formula & space group & case & method & remark & result & lab value \\
\hline
kesterite Cu2ZnSnS4 & - & -1.2% biaxial strain parallel to (001) & BEEF-vdW & - & energy relative to the unstrained cell 1.535 meV/atom; mean in-plane stress, positive in tension -0.929 GPa & - \\
HfNbSn & I4mm, No. 107 & - & r2SCAN & - & volume 20.3 Å³/atom & - \\
Zn5S4Te & P3m1, No. 156 & - & r2SCAN & - & electron effective mass 0.19 m_e & - \\
CaAu4Ag2 & I4/mmm, No. 139 & - & PBEsol & without LO-TO splitting & highest zone-center phonon 225 cm-1 & - \\
Ge2Zn3O5 & Cm, No. 8 & - & LDA & - & hole mass (harmonic mean over directions) 2.137 m_e & - \\
BeZnTe2 & P-4m2, No. 115 & uniaxial strain ε = +1.6% along [110] & r2SCAN & - & lattice constant a 4.176 Å; lattice constant c 5.894 Å; density 5.325 g/cm³; mean distance to the nearest neighbour 2.523 Å; shortest distance from Te to its first shell of neighbours 2.489 Å; longest distance from Te to its first shell of neighbours 2.626 Å & - \\
CaIn4BiSb & Cm, No. 8 & - & PBEsol & - & mean distance from Bi to its 12 nearest neighbours 3.393 Å; mean distance from Sb to its 12 nearest neighbours 3.375 Å & - \\
ZrTi2Se6 & R-3, No. 148 & ε_biax = +4.5% in the (0001) plane, all other strains zero & HSE12s & - & computed band gap 0.75 eV & - \\
Tl4PI & R-3m, No. 166 & fixed Cs4PI cell & HSE06 & - & computed band gap 0.37 eV & - \\
Ti2HfZn3 & P4/mmm, No. 123 & - & rev-vdW-DF2 & doubtful: it includes the strain energy of another functional's geometry & formation energy -0.20 eV/atom & - \\
Au2CdSnS4 & I-42m & - & HSE06 & - & computed band gap 0.31 eV & - \\
TiIr5 & Cmmm, No. 65 & - & HSE06 & - & formation energy -0.54 eV/atom & - \\
MoPd3 & I4/mmm, No. 139 & - & r2SCAN & without LO-TO splitting & highest zone-center phonon 222 cm-1 & - \\
Ba2CuO3 & Immm, No. 71 & -0.75% biaxial strain parallel to (001) & r2SCAN & without LO-TO splitting & highest zone-center phonon 455 cm-1 & - \\
Mg3Co2Ga & P4/mmm, No. 123 & - & r2SCAN & doubtful: it relaxed to a cell whose proportions differ from the given one's by over 8% & formation energy 0.13 eV/atom & - \\
GeSi3 & Pmmn & +1.5% biaxial strain in the (001) plane & r2SCAN & - & volume 21.1 Å³/atom & - \\
Ruddlesden-Popper Ba2ZrO4 & I4/mmm & at 6 GPa & r2SCAN & - & volume 16.2 Å³/atom & Ba2ZrO4 (I4/mmm) at ambient pressure: volume = 17.16 Å³/atom (diffraction) \\
Zr3Mn2Pd & P4/mmm & - & HSE06 & - & computed band gap 0.00 eV & - \\
LaLuSeS & Cm, No. 8 & - & r2SCAN & - & volume 23.7 Å³/atom & - \\
Ga4Sb3As & Cm & - & MACE-MPA-0 (machine-learned potential) & - & highest zone-centre vibration of the computed cell 219.7 cm⁻¹; energy of mixing from GaAs and GaSb in the P63mc structure 20.47 meV/atom & - \\
YNiZn4 & R3m, No. 160 & fixed YPdZn4 cell & PBEsol & - & computed band gap 0.00 eV & - \\
GaAl3N4 & C2/m, No. 12 & -0.5% biaxial strain parallel to (001) & r2SCAN & - & volume 8.5 Å³/atom & - \\
Co6ZnGaPb4 & P6/mmm, No. 191 & - & PET-OMat-S (machine-learned potential) & without LO-TO splitting & highest zone-center phonon 234 cm-1 & - \\
Ba2PbSrO4 & P4/mmm, No. 123 & - & r2SCAN+rVV10 & - & formation energy -2.49 eV/atom & - \\
NbMoCu6 & P4/mmm, No. 123 & - & PBEsol & - & density of states within about 0.2 eV of the Fermi level 0.424 states/eV per atom; shear modulus (Hill average) 58.44 GPa; Young's modulus (Hill average) 159.2 GPa; elastic constant C11 316.5 GPa; elastic constant C12 81.32 GPa; elastic constant C13 180.5 GPa & - \\
BeZnSe2 & P3m1, No. 156 & uniaxial strain ε = -4.5% along [0001] & HSE06 & - & computed smallest direct gap 3.610 eV & - \\
InSbS3 & Cmc2_1, No. 36 & uniaxial strain ε = +1.2% along [010] & rVV10 & - & energy relative to the unstrained cell 0.412 meV/atom; uniaxial stress, positive in tension 0.438 GPa & - \\
Ta2CoRu5 & I4/mmm & at 3 GPa & PBEsol & - & volume 13.8 Å³/atom & - \\
Sc3AlN4 & C2/m & -0.75% biaxial strain in the (001) plane & PET-MAD-S 1.6 (machine-learned potential) & - & energy relative to the unstrained cell 1.801 meV/atom; mean in-plane stress, positive in tension -3.704 GPa & - \\
Zr2N2Se & P6_3/mmc, No. 194 & P = 4 GPa & PBEsol & - & computed smallest direct gap 1.485 eV & - \\
ScAlF6 & R-3, No. 148 & - & PET-MAD-S 1.6 (machine-learned potential) & - & formation energy -4.08 eV/atom & - \\
MgTiPd2 & Fm-3m, No. 225 & - & SevenNet-0 (machine-learned potential) & - & shear modulus (Hill average) 12.82 GPa; Young's modulus (Hill average) 37.12 GPa; elastic constant C11 126.0 GPa; elastic constant C12 116.3 GPa; elastic constant C44 23.96 GPa; Poisson's ratio (Hill average) 0.448 & - \\